{"compound": "RbZnInBr6", "space_group": "P312", "method": "r2SCAN", "remark": "without LO-TO splitting", "ω_max(Γ) [1/cm]": 195}
{"compound": "HfGeO4", "space_group": "I41/a", "observed": "volume = 10.34 Å³/atom (diffraction)", "method": "AM05", "volume [A^3/atom]": 10.3}